Simulation summary

Q: What does PET-OMat-S (machine-learned potential) give for W3Nb4 (R-3m)?
A: The lowest optical phonon at the zone centre (negative if imaginary) is 32.09 cm⁻¹.

Task: estimate the PBEsol+D3(BJ) result for InAl3SbAs3 (Cm).
Answer: hole mass (harmonic mean over directions) 0.162 m_e

Q: What does PBE give for tetragonal BaTiO3 (biaxial ε_∥ = -3.6%, (001) plane)?
A: The lattice constant a is 3.852 Å, the lattice constant c is 4.710 Å, the density is 5.540 g/cm³, the mean distance to the nearest neighbour is 2.054 Å, the shortest distance from O to its first shell of neighbours is 1.791 Å and the longest distance from O to its first shell of neighbours is 1.963 Å.
In experiments on unstrained BaTiO3 (P4mm), the density is 5800 kg/m³ (literature input to plate model). In experiments on unstrained BaTiO3 (tetragonal perovskite, P4mm), a = 3.99, c = 4.03 Å.

Task: estimate the PBEsol result for B1 AlP.
Answer: volume 16.0 Å³/atom

Task: estimate the r2SCAN result for Ca2TiSiO6 (Fm-3m) (remark: doubtful).
Answer: hole mass (harmonic mean over directions) 1.053 m_e

Task: estimate the PBEsol result for Pt4SiGe3 (Pm) (-0.5% biaxial strain in the (010) plane).
Answer: longest distance from Si to its first shell of neighbours 2.620 Å and strain normal to the (010) plane 0.621 %

Q: What does PBEsol give for Li3SbNi2O6 (C2/m) (C2/m site ordering, fraction of unlike pairs = 56%)?
A: The largest spin moment on one atom is 1.553 μB.
Measurements on Li3SbNi2O6 (C2/m) find an ordered moment of 1.62 μB (for Ni, low-temperature neutron powder diffraction).

Q: What does PBE give for Ta3Co3Ge2Si (P-6)?
A: The volume is 13.9 Å³/atom.

Task: estimate the vdW-DF result for NbOS (Pmn21) (remark: doubtful: it includes the strain energy of another functional's geometry).
Answer: formation energy -1.77 eV/atom

Task: estimate the GFN1-xTB (tight binding) result for Sn3Ge4Si3 (R3m).
Answer: lowest optical phonon at the zone centre (negative if imaginary) 20.60 cm⁻¹

Q: What does r2SCAN give for tetragonal ZrOS (P4/nmm)?
A: The calculated smallest direct gap is 1.202 eV.

Q: What does SevenNet-l3i5 (machine-learned potential) give for SrPt2As2 (P4/nmm)?
A: The volume is 20.5 Å³/atom.

Task: estimate the PBE result for Mn2AlO4 (Imma) (biaxial ε_∥ = +1.5%, (001) plane) (remark: doubtful).
Answer: density of states within about 0.4 eV of the Fermi level 0.338 states/eV per atom

Task: estimate the r2SCAN result for WRu3 (R-3m).
Answer: density of states within about 0.2 eV of the Fermi level 1.417 states/eV per atom and mean Fermi velocity 3.300 10⁵ m/s

Q: What does PBE give for Sc2InYN4 (Cmmm)?
A: The volume is 12.8 Å³/atom.

Task: estimate the PBEsol result for Nb4AlC3 MAX phase (-0.75% [1-100] uniaxial strain).
Answer: density of states within about 0.4 eV of the Fermi level 0.287 states/eV per atom, energy relative to the unstrained cell 0.873 meV/atom and uniaxial stress, positive in tension -2.870 GPa

Task: estimate the PBE result for SrTiO3 (Amm2) (biaxial ε_∥ = -2%, (010) plane).
Answer: volume 12.0 Å³/atom
Experiment gives unstrained SrTiO3 (Pm-3m) a volume of 11.85 Å³/atom (diffraction).

Q: What does LDA give for 4H diamond (C) (P63/mmc) (+0.8% [0001] uniaxial strain)?
A: The calculated smallest direct gap is 5.229 eV.
Measurements on unstrained C (diamond, Fd-3m) find a smallest direct gap of 7.02 eV (single crystal, 295 K, reflectance).

Task: estimate the PBEsol result for CuInSe2 (P3m1) (biaxial ε_∥ = -1%, (0001) plane).
Answer: lattice constant a 4.027 Å, lattice constant c 6.769 Å, density 5.874 g/cm³, mean distance to the nearest neighbour 2.440 Å, shortest distance from Se to its first shell of neighbours 2.371 Å and longest distance from Se to its first shell of neighbours 2.657 Å
Experimentally, unstrained CuInSe2 (chalcopyrite, I-42d) has a density of 5.77 g/cm³.

Q: What does PBEsol give for a two-dimensional crystal of Sc2SeTe2?
A: The ionization potential is 5.13 eV.

Q: What does SCAN give for CsPbBr3 (I4/mcm) (remark: doubtful: it includes the strain energy of another functional's geometry)?
A: The energy relative to the Pnma structure is 8.91 meV/atom.

Q: What does PBEsol give for Sc3Ge2N3O4 (I-4m2) (fixed Sc3Si2N3O4 cell) (remark: doubtful)?
A: The hole mass (harmonic mean over directions) is 1.080 m_e.

Task: estimate the r2SCAN result for Li2MnN2 (P-3m1) (under uniaxial strain of +1.5% in the [1-100] direction, other dimensions fixed).
Answer: magnetic moment 0.60 μB/atom

Q: What does PBEsol give for rhombohedral Sb (biaxial ε_∥ = +1.5%, (0001) plane) (remark: doubtful)?
A: The density of states within about 0.2 eV of the Fermi level is 0.083 states/eV per atom.